Simulation summary

scandium(III) oxide (space group R-3c), -2% [1-100] uniaxial strain | PBEsol | calculated smallest direct gap: 4.299 eV; vs experimental value: unstrained Sc2O3 (Ia-3): band gap 6.0 eV (approximate)
B2 RuAl (space group Pm-3m), at 3 GPa | SCAN | calculated band gap: 0.00 eV; vs experimental value: RuAl (Pm-3m) at ambient pressure: band gap 0 eV (metallic, no gap)
ordered CdS0.5Se0.5 (space group P3m1) | PBEsol | density: 5.252 g/cm³ | mean distance to the nearest neighbour: 2.557 Å | lattice constant a: 4.219 Å | lattice constant c: 6.890 Å | mean distance from the Cd site to its 4 nearest neighbours: 2.585 Å
bismuth(III) telluride, 2D slab, uniaxially strained by +3% along a shortest lattice vector | PBEsol | electron affinity: 4.65 eV
Zr2NCl (space group P-6m2), +2.4% (0001) biaxial strain | PET-OMat-S (machine-learned potential) | volume: 16.0 Å³/atom
BaCaTiNbO6 (space group P4mm), external pressure of 15 GPa | AM05 | density of states at the Fermi level: 0.189 states/eV per atom
NbW2Mo2 (space group Cm), +2.4% (001) biaxial strain | r2SCAN | longest distance from Nb to its first shell of neighbours: 2.840 Å | strain normal to the (001) plane: -2.138 %
B2AsSb (space group P-4m2) | SCAN | energy of formation: 0.20 eV/atom
BaFe2SnO6 (space group P4/mmm), on the lattice of PbFe2SnO6 | r2SCAN (remark: doubtful) | density of states within about 0.2 eV of the Fermi level: 0.352 states/eV per atom
CaZnNI (space group R3m) | PBE | volume: 19.8 Å³/atom
Hf7V (space group P-6m2), +2% (0001) biaxial strain | PBE (remark: doubtful: the average over energy may be far from the value at the Fermi level itself, and can even change the other way) | density of states within about 0.2 eV of the Fermi level: 1.186 states/eV per atom
ordered InP0.5As0.5 (space group P3m1), -1.5% uniaxial deformation along [0001], cell otherwise fixed | PBEsol | lowest optical phonon at the zone centre (negative if imaginary): 41.66 cm⁻¹
ScBi2FeO6 (space group R3) | r2SCAN | net moment: 0.50 μB/atom
TaFePtNi (space group P4mm) | PET-OMat-S (machine-learned potential) | shear modulus (Hill average): 76.56 GPa | Young's modulus (Hill average): 202.8 GPa | elastic constant C11: 310.4 GPa | elastic constant C12: 109.2 GPa | elastic constant C13: 161.3 GPa | elastic constant C33: 251.1 GPa
ordered AlAs0.5Sb0.5 (space group R3m), +2.4% (10-10) biaxial strain | PBEsol | lattice constant c: 21.07 Å | density: 3.871 g/cm³ | mean distance to the nearest neighbour: 2.541 Å | shortest distance from Sb to its first shell of neighbours: 2.626 Å | longest distance from Sb to its first shell of neighbours: 2.710 Å | strain normal to the (10-10) plane: -1.575 %
cubic perovskite cesium calcium chloride (space group Pm-3m) | LDA | lowest optical phonon at the zone centre (negative if imaginary): 52.70 cm⁻¹